With r2SCAN, we obtain for ZnGeAs2 (R3m) an average volume per atom of 22.8 Å^3/atom. Experimentally, ZnGeAs2 (I-42d) has a volume of 22.40 Å³/atom (diffraction).